DFT-LDA predicts that a free-standing 2D crystal of HfZr2S6 in P-31m (2L) has a computed band gap E_g of 1.02 eV.
BEEF-vdW gives a (110)-oriented surface of Ca2Ti3O8 in C2/m (10.4 Å thick film) a computed band gap E_g of 3.00 eV.
HISS+SOC gives a (100)-oriented surface of HfNb2Si2 in P4/mbm (6.8 Å thick film) a computed band gap E_g of 0.00 eV.
r2SCAN meta-GGA predicts that a (010)-oriented surface of AgCuSnTe3 in P21/m (4.3 Å thick film) has a computed band gap E_g of 0.21 eV.
HSEsol+SOC gives a (11-20) thin film of MgCuAs (~8 Å thick, indexed on the ordered crystal's axes, outermost Mg replaced by Cd) a computed band gap E_g of 0.67 eV.
HSE06 hybrid DFT gives HfIn2 in Cmmm a computed band gap E_g of 0.00 eV.
BLYP gives the (001) surface of ScBi3S6 in P21/m (11.0 Å film) a computed band gap E_g of 0.90 eV.
HSE06 hybrid DFT predicts that the (110) surface of ScNiCu in I4mm (9.0 Å film) has a computed band gap E_g of 0.00 eV.
HSE06 hybrid DFT gives the (110) surface of Ag2ClBr in I-42d (8.5 Å film) a computed band gap E_g of 2.82 eV.
r2SCAN meta-GGA predicts that a (100)-oriented surface of La3IrPt in C2/m (14.2 Å thick film) has a computed band gap E_g of 0.00 eV.
HSE06 hybrid DFT gives a (100)-oriented surface of ZrCoPt2 in I4/mmm (7.8 Å thick film) a computed band gap E_g of 0.00 eV.
GW (G0W0@r²SCAN) predicts that ZrSe2 in Fd-3m has a computed band gap E_g of 0.73 eV. Experimentally, ZrSe2 (P-3m1) has a band gap of 1.18 eV.
PBEsol+SOC predicts that ErPd2Si2 in I4/mmm has a computed band gap E_g of 0.00 eV.
r2SCAN meta-GGA predicts that a (001)-oriented surface of K2CdSnS4 in I-42m (13.4 Å thick film) has a computed band gap E_g of 0.59 eV. Experimentally, bulk K2CdSnS4 (monoclinic) has a band gap of 2.2 eV.
HISS predicts that a (110)-oriented surface of RuAsSe in P21/c (8.2 Å thick film) has a computed band gap E_g of 0.94 eV.
DFT (PBEsol) predicts that a (100)-oriented surface of BaMgAg in P4/nmm (9.4 Å thick film) has a computed band gap E_g of 0.00 eV.
MS0 gives BaLuCuS3 in Cmcm a computed band gap E_g of 1.41 eV.
DFT-LDA predicts that a (11-20)-oriented surface of Zr2Sn in P63/mmc (10.0 Å thick film) has a computed band gap E_g of 0.00 eV.
HISS+SOC gives the (110) surface of Ca2PdAu in Fm-3m (5.0 Å film) a computed band gap E_g of 0.00 eV.
vdW-DF-cx predicts that the (10-10) surface of ZrCoGa in P-62m (19.8 Å film) has a computed band gap E_g of 0.00 eV.
vdW-DF-C09 predicts that Ta3TiCu6Ga2 in Cm has a computed band gap E_g of 0.00 eV.
vdW-DF-C09 predicts that a free-standing 2D crystal of Al2Te5 in C2/m (2L) has a computed band gap E_g of 1.17 eV.
HSEsol+SOC predicts that a (100)-oriented surface of La2Rh2Au in P4/mbm (7.4 Å thick film) has a computed band gap E_g of 0.00 eV.
HISS predicts that a (110) thin film of MgIr8 (film thickness ~12 Å, {100}-oriented with respect to the parent cubic axes, Ru in place of the outermost Ir) has a computed band gap E_g of 0.00 eV.
HSE06 hybrid DFT gives a (11-20)-oriented surface of MgLaPdAg in R3m (9.3 Å thick film) a computed band gap E_g of 0.00 eV.
HSE06 hybrid DFT gives a (100)-oriented surface of ZrV2B2 in I4/mmm (8.5 Å thick film) a computed band gap E_g of 0.00 eV.
HSE06 hybrid DFT gives MgIn2ZnSn2 in Ibam a computed band gap E_g of 0.00 eV.
r2SCAN meta-GGA gives a (010)-oriented surface of Ir5Pt in Cmmm (11.6 Å thick film) a computed band gap E_g of 0.00 eV.
HSE06+D3 predicts that ZrSHBr in R3m has a computed band gap E_g of 2.89 eV.
DFT (PBEsol) predicts that tetragonal scheelite BiVO4 in I41/a has a computed band gap E_g of 2.09 eV.
HSE06 hybrid DFT gives Co2Cu5 in Immm a computed band gap E_g of 0.00 eV.
DFT-LDA gives IrCo3Ni in Cm a computed band gap E_g of 0.00 eV.